DFT results

With r2SCAN meta-GGA, we obtain for SnZnGePAs in P1 a formation energy per atom of -0.07 eV atom⁻¹.
Calculations on carbon dioxide phase I with rVV10 yield a V/N of 13.9 Å3/atom. Experiment gives it a volume of 14.82 Å³/atom (150 K, diffraction).
With PBEsol+DMFT, we obtain for FeNi₂B (iron nickel boride) in Pnma (+1.5% biaxial strain in the (001) plane, other dimensions held) a largest persistent d-electron local moment in the paramagnet of 1.907 Bohr magnetons and a maximum short-time (τ = 0) d-shell moment of 2.384 Bohr magnetons.
Calculations on Pt3AuGa4 in P4/mmm with BEEF-vdW yield a formation energy per atom of -0.36 eV atom⁻¹.
Calculations on Pb4Sn4SeTe7 in R3m with DFT (PBEsol) yield a formation energy per atom of -0.35 eV atom⁻¹.
With SCAN, we obtain for CdRb₂GeTe₄ in I-42m an orientationally averaged effective hole mass (harmonic average) of 0.787 m_0.
With r2SCAN meta-GGA, we obtain for NiRhTe (nickel rhodium telluride) in F-43m a V/N of 17.6 Å3/atom.
With WC, we obtain for the Ru-Pt-Ni-Al compound RuPt₂NiAl₄ in Cmmm a density of states N(E) averaged over approximately EF ± 0.2 eV of 0.339 states/eV per atom.
Calculations on the Ta-W-Mo compound TaW₆Mo in P4/mmm with SevenNet-0 (machine-learned potential) yield a GH of 17.50 GPa, an isotropic Young's modulus in the Voigt–Reuss–Hill (VRH) scheme of 51.49 GPa, a C11 of 337.2 GPa, a C12 of 283.8 GPa, a C13 of 264.8 GPa and a C33 of 358.5 GPa.
With DFT (PBEsol), we obtain for the Cu-Pt-Ni compound CuPt₄Ni₃ in I4/mmm a polycrystalline shear wave velocity of 2.400 km s⁻¹ and a Debye temperature from elastic constants of 341.1 K.
With PBEsol+D3, we obtain for Cu₃AsTe₄ in Pmn2₁ a density of states N(E) averaged over approximately EF ± 0.4 eV of 0.484 states/eV per atom.
With PET-OMAD-S (machine-learned potential), we obtain for the Na-In-Bi compound NaInBi in P1 a V/N of 31.3 Å3/atom.
Calculations on the Nb-W-Mn compound NbWMn₄ in P-3m1 (+1% biaxial strain in the (0001) plane) with r2SCAN meta-GGA yield a strain perpendicular to the (0001) plane of -0.883 %.
With HLE16, we obtain for RbKTiCl₆ (rubidium potassium titanium chloride) in I-4 (on the lattice of RbKZrCl6) (remark: doubtful) an electron effective mass m* of 6.51 m_0.
With DFT (PBEsol), we obtain for Hf₂Ti₄AgSb (hafnium titanium silver antimonide) in Pm a theoretical bandgap of 0.00 eV.
With HISS, we obtain for SrLaRu₂Ge₂ (strontium lanthanum ruthenium germanide) in P4mm (+6.75% shear strain between [100] and [001]) a density of states N(E) averaged over approximately EF ± 0.2 eV of 0.533 states/eV per atom, an energy relative to the unstrained structure of 9.112 meV/atom and a shear stress of 1.860 GPa.
Calculations on ordered ZnAl₁.₅Ga₀.₅Te₄ in C2 with r2SCAN meta-GGA yield an orientationally averaged effective hole mass (harmonic average) of 0.321 m_0.
With DFT (PBEsol), we obtain for Zr2SnP in P63/mmc a density of states N(E) averaged over approximately EF ± 0.2 eV of 0.680 states/eV per atom.
With DFT (PBEsol), we obtain for NbHfSi₂C₄ in P3m1 a density of states N(E) averaged over approximately EF ± 0.2 eV of 0.377 states/eV per atom.
Calculations on BaLi₄Sb₂ (barium lithium antimonide) in R-3m with GW (G0W0@r2SCAN) yield a theoretical minimum direct energy gap of 1.946 eV and a median photon energy of the optical transitions of 4.212 eV.
With r2SCAN meta-GGA, we obtain for Zr₃MoC₄ (zirconium molybdenum carbide) in I4/mmm a ρ of 7.071 g/cc, an average nearest-neighbor distance ⟨dNN⟩ of 2.300 Å, a length of lattice vector a of 4.609 Å, a cell parameter along the c axis of 9.234 Å and an average nearest-neighbor distance at the 6-coordinate Zr site of 2.308 Å.
Calculations on the Sc-Rh-Sn-Al compound ScRhSnAl₄ in P4/mmm (-0.5% biaxial strain in the (100) plane) with DFT (PBEsol) yield a V/N of 17.5 Å3/atom.
Calculations on Sc3O in P63/mcm with DFT (PBEsol) yield a C33 of 192.7 GPa, a C44 of 55.31 GPa, a νH of 0.235, a longitudinal sound velocity vl (polycrystalline) of 6.720 km s⁻¹, a polycrystalline shear wave velocity of 3.956 km s⁻¹ and a Debye temperature from elastic constants of 500.9 K.
With r2SCAN meta-GGA, we obtain for KCs3I4 in Cmmm (on the lattice of KTl3I4) a theoretical minimum direct energy gap of 4.410 eV.
With r2SCAN meta-GGA, we obtain for the Ru-Co-Al compound Ru₂Co₂Al₇ in C2/m a density of states N(E) averaged over approximately EF ± 0.4 eV of 0.530 states/eV per atom.
Calculations on Ga₃Al₃N₅As in P3m1 with SevenNet-0 (machine-learned potential) yield a lowest zone-center optical phonon frequency (negative if imaginary) of 36.59 1/cm.
With r2SCAN+D3(BJ), we obtain for Sb₄TeSe₃Br₄ in P3m1 an electron effective mass m* of 0.31 m_0.
With PET-OMat-S (machine-learned potential), we obtain for the Zr-Ir-Ni compound Zr₂IrNi in Amm2 (remark: without LO-TO splitting) an ω_max(Γ) of 188 1/cm.
Calculations on Ti4CoCu8Al3 in P4/mmm (+1.6% biaxial strain in the (001) plane) with PET-OMat-S (machine-learned potential) yield an energy relative to the unstrained structure of 0.998 meV/atom and a ⟨σ∥⟩ (tension positive) of 0.724 GPa.
With OFR2, we obtain for calcium iridate (CaIrO₃) in P6₃22 (+0.5% biaxial strain in the (0001) plane) a density of states N(E) averaged over approximately EF ± 0.2 eV of 0.561 states/eV per atom, an energy relative to the unstrained structure of 0.520 meV/atom and a ⟨σ∥⟩ (tension positive) of 0.994 GPa.
With SevenNet-0 (machine-learned potential), we obtain for lead diselenide (PbSe₂) in Pbcn (remark: doubtful) a V/N of 30.6 Å3/atom.
Calculations on ordered ZnPbAs₁.₅P₀.₅ in C2 with DFT (PBEsol) yield a formation energy per atom of 0.01 eV atom⁻¹.